Calculated properties

At the MACE-MPA-0 (machine-learned potential) level, tetragonal UCuAs<sub>2</sub> (space group P4/nmm) shows a mean atomic volume of 18.7 Å³/atom.
At the r²SCAN level, hexagonal ZrCu<sub>2</sub>Sn (space group P6<sub>3</sub>/mmc) (under biaxial strain of -3.6% in the (0001) plane) shows a mean atomic volume of 16.2 Å³/atom.
According to GGA-PBEsol, Ag3BiSe4 (space group Pmm2) has a mean atomic volume of 27.4 Å³/atom.
At the MACE-MPA-0 (machine-learned potential) level, orthorhombic Pt<sub>5</sub>Zn<sub>3</sub> (space group Cmmm) (-2% [001] uniaxial strain) shows a mean atomic volume of 14.8 Å³/atom.
According to EAM (force field), orthorhombic Ta<sub>2</sub>Ni<sub>3</sub>PdAu<sub>2</sub> (space group I2<sub>1</sub>2<sub>1</sub>2<sub>1</sub>) has a mean atomic volume of 14.6 Å³/atom.
At the r²SCAN level, hexagonal Ti<sub>5</sub>Ta (space group P-62m) shows a mean atomic volume of 17.5 Å³/atom.
According to GGA-PBEsol, stannite copper zinc germanium sulfide (space group I-42m) (+3% axial strain in the [001] direction) has a mean atomic volume of 18.4 Å³/atom.
According to HSE, rhombohedral Ca<sub>2</sub>Pd<sub>3</sub>Ga (space group R-3m) has a mean atomic volume of 19.0 Å³/atom.
According to HISS, tetragonal YSn<sub>3</sub> (space group I4/mmm) has a mean atomic volume of 26.3 Å³/atom.
According to rVV10, C16H12O2 (space group P21) has a mean atomic volume of 9.5 Å³/atom.
According to GGA-PBEsol, rhombohedral Pb<sub>2</sub>TiBiSe<sub>6</sub> (space group R-3) (under biaxial strain of -1% in the (0001) plane) has a mean atomic volume of 27.5 Å³/atom.
At the HSE level, MgHg2Zn3Te6 (space group Pmm2) shows a mean atomic volume of 31.8 Å³/atom.
According to GGA-PBEsol, orthorhombic ordered K<sub>0.5</sub>Li<sub>0.5</sub>NbO<sub>3</sub> (space group Amm2) has a mean atomic volume of 12.6 Å³/atom.
At the HSE level, monoclinic Pb<sub>2</sub>GeSe<sub>4</sub> (space group P2<sub>1</sub>/m) shows a mean atomic volume of 28.7 Å³/atom.
In the lab, WP (Pnma) shows a volume of 14.39 Å³/atom (diffraction). According to r²SCAN, orthorhombic WP has a mean atomic volume of 14.6 Å³/atom.
According to r²SCAN, cubic ScCu<sub>7</sub>O<sub>12</sub> (space group Im-3) (under biaxial strain of +1.5% in the (110) plane) has a mean atomic volume of 9.4 Å³/atom.
According to HSE, rhombohedral ordered Cd<sub>0.4</sub>Zn<sub>0.6</sub>Se<sub>0.6</sub>Te<sub>0.4</sub> (space group R3m) (P = 1 GPa) has a mean atomic volume of 27.2 Å³/atom.
At the GGA-PBEsol level, hexagonal HfNiGa (space group P-62m) (+2% [0001] uniaxial strain) shows a mean atomic volume of 15.0 Å³/atom.
According to EAM (force field), CsCl-type PdAl (-0.5% [111] uniaxial strain) has a mean atomic volume of 16.0 Å³/atom.
According to GGA-PBEsol, CsYCl2Br2 (space group R3m) has a mean atomic volume of 33.1 Å³/atom.
At the MACE-MPA-0 (machine-learned potential) level, cubic RhLi<sub>7</sub> (space group Fm-3m) shows a mean atomic volume of 15.8 Å³/atom.
At the HSE03 level, orthorhombic Ni<sub>2</sub>CuAl<sub>5</sub> (space group Imm2) shows a mean atomic volume of 13.3 Å³/atom.
According to r²SCAN, cubic Cs<sub>2</sub>AuRhCl<sub>6</sub> (space group Fm-3m) has a mean atomic volume of 26.1 Å³/atom.
At the rev-vdW-DF2 level, monoclinic SbBN<sub>2</sub> (space group P2<sub>1</sub>/m) shows a mean atomic volume of 18.0 Å³/atom.